{"formula": "ZrSnS2Se2", "sg": "Pm", "case": "+1.2% isotropic strain within the (100) plane", "xc": "DFT (LDA)", "energy difference ΔE with respect to the unstrained lattice [meV atom⁻¹]": 2.628, "mean biaxial stress (tension positive) [GPa]": 1.331}
{"formula": "Ga4S3Te3", "sg": "C2/m", "case": "fixed Sb4S3Te3 cell", "xc": "r²SCAN+rVV10", "computed energy band gap [eV]": 0.00}
{"formula": "4H-carborundum", "case": "-2.4% isotropic strain within the (0001) plane", "lab value": "unstrained SiC (cubic, F-43m): smallest direct gap = 6.0 eV (300 K)", "xc": "HSE06@PBE", "computed direct gap Eg,dir [eV]": 4.312}
{"formula": "MnFeNi2", "sg": "Pmmm", "case": "+1% isotropic strain within the (001) plane", "xc": "LDA (VWN)", "net magnetization [μ_B/atom]": 0.00}
{"formula": "Cd3SeTe2", "sg": "P3m1", "case": "+2% uniaxial strain along [0001]", "xc": "DFT-PBEsol", "energy difference ΔE with respect to the unstrained lattice [meV atom⁻¹]": 2.164, "uniaxial stress (tension positive) [GPa]": 1.112}
{"formula": "MoSeTe", "sg": "P-6m2", "xc": "DFT-r2SCAN", "computed direct gap Eg,dir [eV]": 0.705}
{"formula": "Tl3AsSe2S", "sg": "Cm", "case": "+0.75% isotropic strain within the (001) plane", "xc": "DFT-PBEsol", "lattice parameter a [Å]": 7.326, "cell length b [Å]": 9.658, "unit cell dimension c [Å]": 6.065, "density ρ [g/cm3]": 7.648, "average distance from each atom to its closest neighbor [Å]": 2.650, "minimum distance from As to its nearest neighbors [Å]": 2.252}
{"formula": "Sn2SSe3", "case": "free-standing 2D crystal", "xc": "DFT-r2SCAN", "remark": "doubtful", "electron affinity (EA) [eV]": 5.20}
{"formula": "LaYLu2O6", "sg": "P-3m1", "xc": "MACE-MPA-0 (machine-learned potential)", "remark": "without LO-TO splitting", "maximum zone-center phonon frequency (no LO-TO splitting) [cm⁻¹]": 591}
{"formula": "Y3Si2F", "sg": "P-4m2", "xc": "PET-MAD-S 1.6 (machine-learned potential)", "bulk modulus B [GPa]": 70}
{"formula": "Hf2VC3", "sg": "C2/m", "case": "-1% uniaxial strain along [010]", "xc": "DFT-PBE", "lattice parameter a [Å]": 13.88, "cell length b [Å]": 3.151, "unit cell dimension c [Å]": 6.380, "density ρ [g/cm3]": 10.86, "average distance from each atom to its closest neighbor [Å]": 2.192, "minimum distance from V to its nearest neighbors [Å]": 2.129}
{"formula": "SnSiC2", "sg": "P-4m2", "case": "-3% isotropic strain within the (110) plane", "xc": "MACE-MPA-0 (machine-learned potential)", "remark": "without LO-TO splitting", "maximum zone-center phonon frequency (no LO-TO splitting) [cm⁻¹]": 664}
{"formula": "zinc germanium dinitride", "sg": "Pmc21", "xc": "DFT-PBEsol", "density ρ [g/cm3]": 6.071, "average distance from each atom to its closest neighbor [Å]": 1.911}
{"formula": "ScAlN2", "sg": "P3m1", "case": "+3.6% uniaxial strain parallel to [11-20]", "xc": "GW (G0W0@PBE)", "computed direct gap Eg,dir [eV]": 4.095}
{"formula": "Sr2CP2Cl2", "sg": "C2/m", "case": "-2% isotropic strain within the (001) plane", "xc": "PET-OMat-S+D3(BJ) (machine-learned potential)", "V/N [A^3/atom]": 26.1}
{"formula": "PdBi", "sg": "P63/mmc", "lab value": "volume = 22.04 Å³/atom (diffraction)", "xc": "DFT-PBE", "V/N [A^3/atom]": 23.3}
{"formula": "cubic CaCoO3", "case": "under 12 GPa pressure", "xc": "revPBE", "net magnetization [μ_B/atom]": 0.48}
{"formula": "MgScCH", "sg": "P4/mmm", "xc": "DFT-PBEsol", "lowest Γ-point phonon frequency excluding acoustic modes (imaginary reported as negative) [cm⁻¹]": 178.9}
{"formula": "HfTiWN3", "sg": "P3m1", "xc": "PW91", "density of states within about 0.2 eV of the Fermi energy [states/eV per atom]": 0.468}
{"formula": "SiGe", "sg": "P-6m2", "case": "+0.8% uniaxial strain parallel to [11-20]", "xc": "GFN1-xTB (tight binding)", "energy difference ΔE with respect to the unstrained lattice [meV atom⁻¹]": 0.514, "uniaxial stress (tension positive) [GPa]": 0.888}
{"formula": "TaTiS3Te", "sg": "P3m1", "xc": "PBE+D3(BJ)", "E_f [eV per atom]": -0.98}
{"formula": "InAlN2", "sg": "Pmn21", "xc": "PBE+D3(BJ)", "reciprocal of the direction-averaged inverse hole effective mass [m_e]": 0.416}
{"formula": "Ga7AlP3As5", "sg": "Pm", "case": "+2% biaxial strain in the (001) plane, other dimensions held", "xc": "HSE06@PBE", "computed energy band gap [eV]": 1.44}
{"formula": "SnGe", "sg": "Cm", "case": "(001) plane strained biaxially by +1%, remaining dimensions unchanged", "xc": "DFT-r2SCAN", "computed energy band gap [eV]": 0.00}
{"formula": "L12 PdFe3", "sg": "Pm-3m", "xc": "LDA (VWN)", "remark": "doubtful", "average electron speed at the Fermi level [10⁵ m/s]": 2.802}
{"formula": "BAlN2", "sg": "P3m1", "xc": "DFT-HSE06", "computed direct gap Eg,dir [eV]": 6.240}
{"formula": "RhCuAl4", "sg": "P4/mmm", "xc": "DFT (LDA)", "V/N [A^3/atom]": 16.1}
{"formula": "Al2NP", "sg": "Pmn21", "xc": "DFT-r2SCAN", "E_f [eV per atom]": -0.92}
{"formula": "Tl2Y2S3O", "sg": "Pm", "case": "+2% isotropic strain within the (001) plane", "xc": "PET-MAD-S 1.6 (machine-learned potential)", "energy difference ΔE with respect to the unstrained lattice [meV atom⁻¹]": 6.670, "mean biaxial stress (tension positive) [GPa]": 2.161}
{"formula": "NiAs-type chromium monoarsenide", "sg": "P63/mmc", "lab value": "CrAs (Pnma): volume = 15.57 Å³/atom (diffraction)", "xc": "SevenNet-l3i5 (machine-learned potential)", "V/N [A^3/atom]": 16.3}
{"formula": "cassiterite (tin(IV) oxide)", "case": "-2.4% isotropic strain within the (110) plane", "lab value": "unstrained SnO2 (P42/mnm): band gap = 3.5 eV (approximate)", "xc": "LAK", "computed direct gap Eg,dir [eV]": 2.467}
{"formula": "ilmenite magnesium titanium trioxide", "lab value": "band gap = 3.7 eV (298 K)", "xc": "PW91", "computed direct gap Eg,dir [eV]": 3.500}